With HSE06, we obtain for SnSi9 (space group P21) a computed bandgap of 0.98 eV.
Calculations on In₈Ga₇MoF₃₂ (space group No. 6) with r²SCAN yield a computed bandgap of 1.96 eV.
Calculations on Bi₄Si₃Se₁₂ (space group No. 220) with HSE06 yield a computed bandgap of 1.80 eV.
Calculations on BiGeTe3 (space group R-3) with optB86b-vdW yield a computed bandgap of 0.17 eV.
With HSE06, we obtain for Zr₃MoSi₄O₁₆ (space group No. 25) a computed bandgap of 2.40 eV.
With G0W0 with spin-orbit coupling, we obtain for AsON (space group Pmn21) a computed bandgap of 2.14 eV.
Calculations on NaGaSb₂ (space group No. 136) with HSE06 yield a computed bandgap of 0.58 eV.
Calculations on CdSeS (space group No. 29) with G0W0 with spin-orbit coupling yield a computed bandgap of 2.00 eV.
Calculations on Ge3Mo2O12 (space group P21/c) with HSE06 yield a computed bandgap of 2.41 eV.
With r2SCAN+U, we obtain for strontium ferrate(IV) (space group No. 194) a computed bandgap of 0.00 eV. As measured, SrFeO3 (Pm-3m) has a band gap of 0.0 eV (film, ellipsometry).
Calculations on Zr₂SiAsS₂ (space group No. 115) with r²SCAN yield a computed bandgap of 0.00 eV.
Calculations on Al₃BC (space group No. 160) with HSE06 yield a computed bandgap of 0.12 eV.
Calculations on Mg₂Ti₆C₇ (space group No. 225) with r²SCAN yield a computed bandgap of 0.00 eV.
With GW (G₀W₀@r2SCAN), we obtain for CdS₂ (space group No. 58) (start: r²SCAN) a computed bandgap of 1.93 eV.
With HSE06, we obtain for CeTeBr (space group Pnma) a computed bandgap of 2.85 eV.
Calculations on Nd3YAl4O12 (space group R-3c) with HSE06 (remark: 4f levels left out) yield a computed bandgap of 6.11 eV.
With HSE06, we obtain for Ga₂GeO₅ (space group No. 62) a computed bandgap of 4.42 eV.
Calculations on Pt₃Si (space group No. 82) with r²SCAN yield a computed bandgap of 0.00 eV.
With HSE06, we obtain for Rb₉Mg₃H₁₄F (space group No. 140) a computed bandgap of 4.10 eV.
Calculations on Ta₂SbO₆F₃ (space group No. 5) with r²SCAN yield a computed bandgap of 4.27 eV.
With DD-r2SCANH with spin-orbit coupling, we obtain for CaHfN₂ (space group No. 166) a computed bandgap of 1.56 eV.
Calculations on CdZnF₄ (space group No. 88) with r²SCAN yield a computed bandgap of 4.20 eV.
With HSE06, we obtain for Ag₁₅CuBe₈Ge₈O₃₂ (space group No. 5) a computed bandgap of 1.48 eV.
Calculations on hafnium oxysulfide (space group No. 129) with HSEsol yield a computed bandgap of 1.80 eV.